Computed values

[r2SCAN] cubic BaLa2O4 (Fd-3m): formation energy = -3.4 eV atom⁻¹
[r2SCAN+rVV10] tetragonal Ca4As2S (I-42d): formation energy = -1.7 eV atom⁻¹
[r2SCAN] SrSi6 (Cmcm): formation energy = -0.1 eV atom⁻¹
[r2SCAN] orthorhombic Sc3PtSi3 (Pnma): formation energy = -1.1 eV atom⁻¹
[HSE06+D3] kochkarite (PbBi4Te7): formation energy = -0.3 eV atom⁻¹ [experiment: formation enthalpy = -253 kJ/mol (298 K)]
[r2SCAN+rVV10] cristobalite-type PON (I2_12_12_1): formation energy = -1.3 eV atom⁻¹ [experiment: PON (alloy, I-42d): formation enthalpy = -371.7 kJ/mol (298 K, high-temperature solution calorimetry in sodium molybdate melt)]
[r2SCAN] monoclinic Mg2Te3O8 (C2/c): formation energy = -1.7 eV atom⁻¹
[r2SCAN] tetragonal CaPtGa3 (I4mm): formation energy = -0.7 eV atom⁻¹
[HSEsol] Mg2Cd2TeS3 (C2): formation energy = -1.0 eV atom⁻¹
[r2SCAN] monoclinic SrCa5O6 (C2/m): formation energy = -3.2 eV atom⁻¹
[r2SCANh] chalcopyrite AgGaSe2 (I-42d): formation energy = -0.6 eV atom⁻¹ [experiment: formation enthalpy = -239.4 kJ/mol (298 K, EMF)]
[r2SCAN+rVV10] La5ZnTe4 (I4/m): formation energy = -1.5 eV atom⁻¹
[r2SCAN] orthorhombic Zr3B4 (Immm): formation energy = -0.9 eV atom⁻¹
[r2SCAN+rVV10] cubic AgAl5S8 (F-43m): formation energy = -1.1 eV atom⁻¹
[r2SCAN] hexagonal TaN (P-62m): formation energy = -1.4 eV atom⁻¹ [experiment: TaN (phase not stated): formation enthalpy = -58.2 kcal/mol, or -1.26 eV/atom (298 K)]
[HSE06] Ca2Ti3O8 (C2/m): formation energy = -3.3 eV atom⁻¹
[r2SCAN+rVV10] monoclinic CoPt3Bi8 (P2/m): formation energy = -0.2 eV atom⁻¹
[PBEsol] YMgNi4 (F-43m): formation energy = -0.4 eV atom⁻¹
[HSE06] monoclinic Hg2ZnTe3 (Cc): formation energy = -0.4 eV atom⁻¹
[HSE06] orthorhombic K2ZnTiO4 (Pca2_1): formation energy = -2.3 eV atom⁻¹
[r2SCAN] rhombohedral GaSnO2 (R-3m): formation energy = -1.5 eV atom⁻¹
[r2SCAN] Y2NiGe6 (Cmce): formation energy = -0.6 eV atom⁻¹
[r2SCAN+rVV10] Ba3IrN3 (P63/m): formation energy = -0.7 eV atom⁻¹
[r2SCAN+rVV10] NiRhGe (Pnma): formation energy = -0.4 eV atom⁻¹